DFT results

SrO2 (space group Pnma) by PET-OMat-S (machine-learned potential) → V/N 17.7 Å³ per atom; vs experiment: SrO2 (I4/mmm): volume = 13.76 Å³/atom (diffraction)
BaSrO4 (space group C2/m), at 16 GPa by PBEsol+D3(BJ) → V/N 12.9 Å³ per atom
β-BiNbO4, +1% biaxial strain in the (010) plane by AM05 → calculated minimum vertical band gap 2.722 eV; vs experiment: unstrained BiNbO4 (P-1): band gap = 3.36 eV (powder, diffuse reflectance)
WPtS4 (space group P-3m1) by r2SCAN+rVV10 → ρ 7.462 g/cc, average nearest-neighbor distance ⟨d_NN⟩ 2.404 Å, cell length a 3.406 Å, lattice constant c 11.23 Å, mean distance between the tungsten site and the 6 closest atoms 2.443 Å
Ca2Au2Ag3 (space group C2/m) by PET-MAD-S 1.6 (machine-learned potential) → bulk modulus K 63 GPa
BaScTi2O6 (space group P4/mmm), on the lattice of BaLaTi2O6 by TASK → electronic DOS in a window of about ±0.2 eV centered on the Fermi energy 0.470 states/eV per atom
Y4CoCuS2 (space group Amm2), +3% biaxial strain in the (001) plane by PBEsol+DMFT → maximum PM-phase persistent d-shell moment 0.279 Bohr magnetons, largest unscreened (instantaneous) d-shell local moment 1.473 Bohr magnetons, quasiparticle mass enhancement 1.150
InAsS2 (space group R-3m) by DFT-r2SCAN → V/N 23.4 Å³ per atom
thiourea (CH4N2S) (space group Pnma), at 6 GPa by r2SCAN+D4 (remark: doubtful) → harmonic mean of the directional hole effective masses 1.004 mₑ
YZn2Al (space group P6_3/mmc) by DFT-r2SCAN → electronic DOS in a window of about ±0.2 eV centered on the Fermi energy 0.205 states/eV per atom, Hill shear modulus 46.22 GPa, VRH Young's modulus 115.7 GPa, second-order elastic constant C11 150.5 GPa, second-order elastic constant C12 60.22 GPa, second-order elastic constant C13 54.12 GPa
WMoCo8Al2 (space group P3m1) by PET-OMat-S (machine-learned potential) → V/N 12.0 Å³ per atom
Hf2Fe2RhPdAl2 (space group P-4m2) by DFT-PBEsol → V/N 14.5 Å³ per atom